DFT results

Ca1 Te3 [#123] | r2SCAN+rVV10 | atomic volume 32.3 Å3/atom
Ba8 Mo8 O33 [#1] | r2SCAN meta-GGA | magnetic moment 0.00 Bohr magnetons per atom
Ga2 Ge1 Li2 O8 Ti1 [#17], interstitial H | derived from the study of a defect (r2SCAN, against HSE06's band edges), and from the study of self-trapping (r2SCAN, with the carrier's self-interaction removed) | energy to replace an electron hole with H⁺ -1.38 eV
F18 Ga3 K4 Li3 Tl2 [#166] | r2SCAN meta-GGA | shear modulus μ 26 GPa | modulus of elasticity in tension 66 GPa
Ag2 S4 Si1 Zn1 [#82] | r2SCAN meta-GGA | calculated density 4.37 g/cm3 | energy relative to competing phases -16 meV/atom | cohesive energy of the solid 3.58 eV/atom; vs lab value: Ag2 S4 Si1 Zn1 (monoclinic, Pc): density 4.366 g/cm³ (calculated from X-ray cell)
Bi3AlO6 [P21] | a learned potential, harmonic, on a structure that the potential relaxed and DFT didn't | wavenumber of the lowest-lying q = 0 optical phonon computed with an ML potential (negative for an unstable mode) 55 cm^-1 | ω_max(Γ) (MLIP, no LO-TO splitting) 759 cm^-1 | minimum phonon frequency over cell-doubling q-points with a machine-learned interatomic potential (negative values denote imaginary frequencies) 28 cm^-1 | largest imaginary phonon frequency from a machine-learning potential (given as negative, 0 if none) 0 cm^-1 | MLIP maximum phonon frequency 823 cm^-1 | average phonon frequency from a machine-learning interatomic potential 302 cm^-1
Ge1 Li2 S4 Sr1 [#121] | HSE06 hybrid DFT | formation energy per atom -1.37 eV/atom
aluminum oxyhydroxide (AlO(OH)) [#62] | r2SCAN meta-GGA | atomic volume 7.5 Å3/atom; vs lab value: AlO(OH) (Pmn21): volume 7.05 Å³/atom (diffraction)
calcium hafnate (CaHfO3) [#148], (10-17)-oriented surface | r2SCAN meta-GGA | surface energy per unit area 1.10 J/m^2
H6 La1 Li1 Rb2 (110) surface [#225] | r2SCAN meta-GGA (remark: perhaps lowered by a distortion) | surface energy per unit area 0.19 J/m^2
B7 C1 Lu2 Mn2 [#26] | r2SCAN meta-GGA | calculated density 8.30 g/cm3 | energy relative to competing phases 38 meV/atom | cohesive energy of the solid 6.11 eV/atom | DOS at the Fermi level 0.20 per eV per atom
Al3 Ga1 Ir4 [#123] | r2SCAN meta-GGA | calculated density 14.12 g/cm3 | energy relative to competing phases 6 meV/atom | cohesive energy of the solid 6.15 eV/atom | DOS at the Fermi level 0.20 per eV per atom
tsumoite (bismuth monotelluride) | r2SCAN+rVV10 | formation energy per atom -0.23 eV/atom; vs lab value: formation enthalpy -34 kJ/mol (298 K, EMF of concentration cells)
W3Cu2SiC [Fd-3m] | r2SCAN meta-GGA | atomic volume 12.2 Å3/atom
Ac2 Ba1 O4 [#166] | r2SCAN meta-GGA | atomic volume 19.3 Å3/atom
Er1 Ru3 Si2 [#74] | r2SCAN meta-GGA (remark: 4f moments left out; the magnetic order is undecided) | maximum local moment m_max 0.40 μB | magnetization 0.11 T | absolute DOS spin polarization at EF 24 % | energy by which FM order is favored over the best competing order 2 meV per magnetic atom
chalcopyrite InAlAs2 [I-42d], interstitial H | the study of a defect (r2SCAN, against HSE06's band edges) | energy of formation of the defect with the Fermi energy at the gap centre, in the growth limit that favours it 1.84 eV
NaYNiGa3 [I-4m2] | r2SCAN meta-GGA | magnetic moment 0.00 Bohr magnetons per atom
zinc metatitanate (ZnTiO3) [#12] | HSE06 hybrid DFT | theoretical E_gap 3.41 eV; vs lab value: ZnTiO3 (R-3): band gap 3.1 eV
TiFe24Zn7 [Cm] | r2SCAN meta-GGA | formation energy per atom 0.00 eV/atom
C7 Sc6 Ta2 [#12] | r2SCAN meta-GGA (remark: the magnetic order is undecided) | magnetic moment 0.06 Bohr magnetons per atom
H3 Ni4 (112) surface [#139] | r2SCAN meta-GGA | surface energy per unit area 1.53 J/m^2
Hf24 O64 Si7 Zr1 [#111] | r2SCAN meta-GGA | calculated density 9.12 g/cm3 | energy relative to competing phases 65 meV/atom | cohesive energy of the solid 7.49 eV/atom
Sc4 Si1 Te4 [#87] | r2SCAN meta-GGA | atomic volume 25.8 Å3/atom
Hf2 N6 Rb1 Sc3 [#164] | r2SCAN meta-GGA | shear modulus μ 110 GPa | modulus of elasticity in tension 271 GPa
2H-vanadium diselenide | r2SCAN+rVV10 | atomic volume 20.6 Å3/atom
Al2 Ge1 Mg1 Te3 Zn1 [#25] | HSE06 with spin-orbit coupling where it matters, averaged at 300 K, over all directions | average effective mass of holes with the HSE06 hybrid functional 0.77 m_e
Al1 Ca1 O6 Sr1 Ta1 [#146] | r2SCAN meta-GGA | calculated density 6.25 g/cm3 | energy relative to competing phases 17 meV/atom | cohesive energy of the solid 6.60 eV/atom
Ga2GeS [P-4m2], (112) surface | r2SCAN meta-GGA | surface energy per unit area 0.59 J/m^2
La1 S6 Sb3 [#11] | r2SCAN+rVV10 | atomic volume 25.6 Å3/atom
Co3 Ge4 Ir8 [#123] | r2SCAN meta-GGA | formation energy per atom -0.09 eV/atom
magnesium tungstate (MgWO4) [#12] | HSE06 hybrid DFT | theoretical minimum direct band gap 5.89 eV | theoretical E_gap with SO coupling 5.84 eV; vs lab value: MgWO4 (wolframite, P2/c): band gap 4.06 eV (direct, optical absorption); MgWO4 (wolframite, monoclinic, P2/c): band gap 4.06 eV